{"compound": "IrKTe2", "space_group": "P-3m1, No. 164", "method": "HSE", "atomic volume [A^3/atom]": 28.1}
{"compound": "Hg5CdS4Te2", "space_group": "P3m1, No. 156", "system": "under uniaxial strain of +2% in the [11-20] direction", "method": "HISS", "calculated bandgap [eV]": 0.00}
{"compound": "InGaN2", "space_group": "P-4m2", "method": "GFN1-xTB (tight binding)", "atomic volume [A^3/atom]": 14.8}
{"compound": "Lu2B3C", "space_group": "Imm2, No. 44", "method": "GGA-PBEsol", "density of states within about 0.2 eV of the Fermi energy [states/eV per atom]": 0.197, "Voigt–Reuss–Hill shear modulus [GPa]": 201.8, "E_VRH [GPa]": 456.7, "Poisson's ratio νH in the Hill approximation": 0.132, "longitudinal sound velocity vl (polycrystalline) [km/s]": 6.674, "transverse acoustic velocity vT in polycrystalline form [km/s]": 4.346}
{"compound": "PdTl2ClBr3", "space_group": "Amm2, No. 38", "method": "PBEsol+DMFT", "maximum long-time d-shell magnetic moment in the paramagnetic phase [μB]": 0.000, "largest unscreened (instantaneous) d-shell local moment [μB]": 0.803}
{"compound": "NbGaCa2O6", "space_group": "I4/m, No. 87", "method": "LDA", "remark": "doubtful", "electron band mass [m_e]": 2.29}
{"compound": "InGaSeTe", "space_group": "P3m1", "system": "-1.5% biaxial strain in the (0001) plane, other dimensions held", "method": "rVV10", "remark": "without LO-TO splitting", "highest-frequency Γ mode without LO–TO splitting [cm-1]": 243}
{"compound": "PdSr2", "space_group": "I4/mmm, No. 139", "method": "LAK", "atomic volume [A^3/atom]": 36.5}
{"compound": "AlGaPbS4", "space_group": "P4/nbm, No. 125", "method": "LDA", "remark": "doubtful: it includes the strain energy of another functional's geometry", "formation energy per atom [eV atom⁻¹]": -0.87}
{"compound": "NiTaSi", "space_group": "F-43m, No. 216", "system": "under 15 GPa pressure", "method": "r²SCAN", "density of states within about 0.2 eV of the Fermi energy [states/eV per atom]": 0.661, "Fermi velocity averaged over the Fermi surface [10⁵ m/s]": 4.176, "ħω_p (directional average) [eV]": 5.001, "orientation-averaged ρλ product [10⁻¹⁶ Ω m²]": 8.933}
{"compound": "Li2Al2SSe3", "space_group": "C2", "method": "HSE", "atomic volume [A^3/atom]": 22.3}
{"compound": "Al2FeMn", "space_group": "P4/mmm, No. 123", "system": "(100) biaxial strain, ε = +2%", "method": "HSE", "calculated bandgap [eV]": 0.00}
{"compound": "Cu2PtNiSr4P4", "space_group": "Imm2, No. 44", "system": "(001) biaxial strain, ε = +2%", "method": "r²SCAN", "remark": "without LO-TO splitting", "highest-frequency Γ mode without LO–TO splitting [cm-1]": 320}
{"compound": "MgCuZn", "space_group": "I4mm", "method": "GGA-PBEsol", "remark": "without LO-TO splitting", "highest-frequency Γ mode without LO–TO splitting [cm-1]": 262}
{"compound": "Cs2HgGeSe4", "space_group": "I-42m", "system": "-3.6% uniaxial strain along [110], other dimensions held", "method": "GGA-PBEsol", "lowest zone-center optical phonon frequency (negative if imaginary) [cm-1]": 35.93, "mean high-frequency relative permittivity": 6.157, "mean long-wavelength refractive index": 2.481}
{"compound": "HfTeSe", "space_group": "C2/m, No. 12", "method": "PET-OMat-S (machine-learned potential)", "remark": "doubtful: it includes the strain energy of another functional's geometry", "mixing enthalpy with respect to P-3m1 HfSe2 and P-3m1 HfTe2 [meV per atom]": 1.176}
{"compound": "Cd2SnSSe2", "space_group": "P3m1, No. 156", "method": "HSE", "calculated lowest direct bandgap [eV]": 1.195}
{"compound": "CsCl-type HfCo", "system": "in the unit cell of CoIn", "method": "HSE", "calculated bandgap [eV]": 0.00}
{"compound": "Zn2IrTi", "space_group": "F-43m, No. 216", "method": "SCAN+rVV10", "atomic volume [A^3/atom]": 13.8}
{"compound": "low quartz (silica)", "measured": "volume 12.54 Å³/atom (diffraction)", "method": "GGA-PBEsol", "atomic volume [A^3/atom]": 12.9}
{"compound": "ordered RbLiTe0.5Se0.5", "space_group": "Imma, No. 74", "method": "r²SCAN", "remark": "without LO-TO splitting", "highest-frequency Γ mode without LO–TO splitting [cm-1]": 338}
{"compound": "Ga3PAs2", "space_group": "Cmc21", "method": "GGA-PBEsol", "remark": "without LO-TO splitting", "highest-frequency Γ mode without LO–TO splitting [cm-1]": 362}
{"compound": "AlWS3O", "space_group": "P-1, No. 2", "method": "GGA-PBEsol", "formation energy per atom [eV atom⁻¹]": -0.91}
{"compound": "In2Au", "space_group": "I4/mcm, No. 140", "measured": "In2Au (Fm-3m): band gap 0 eV (a metal, no gap)", "method": "TM", "calculated bandgap [eV]": 0.00}
{"compound": "Zr5HfMg3", "space_group": "Cm, No. 8", "method": "r²SCAN", "formation energy per atom [eV atom⁻¹]": 0.04}
{"compound": "LiNaRbP", "space_group": "R3m, No. 160", "method": "GGA-PBEsol", "bulk modulus K [GPa]": 17}
{"compound": "W3NbC2N2", "space_group": "Pmm2", "method": "LAK", "density of states within about 0.2 eV of the Fermi energy [states/eV per atom]": 0.252}
{"compound": "SnTi", "space_group": "I4/mmm, No. 139", "method": "rev-vdW-DF2", "atomic volume [A^3/atom]": 22.2}
{"compound": "RbMg4SbBi2", "space_group": "P4/mmm, No. 123", "system": "in the unit cell of CsMg4SbBi2", "method": "LDA", "calculated lowest direct bandgap [eV]": 0.747}
{"compound": "AlPdMg5", "space_group": "P4/mmm, No. 123", "method": "PET-OMat-S (machine-learned potential)", "lowest zone-center optical phonon frequency (negative if imaginary) [cm-1]": 117.5}
{"compound": "Al2GaN3", "space_group": "I-4m2, No. 119", "system": "under 3 GPa pressure", "method": "r²SCAN", "remark": "without LO-TO splitting", "highest-frequency Γ mode without LO–TO splitting [cm-1]": 803}
{"compound": "magnesium germanium nitride", "space_group": "P63/mmc, No. 194", "method": "HSE", "lowest zone-center optical phonon frequency (negative if imaginary) [cm-1]": -90.54}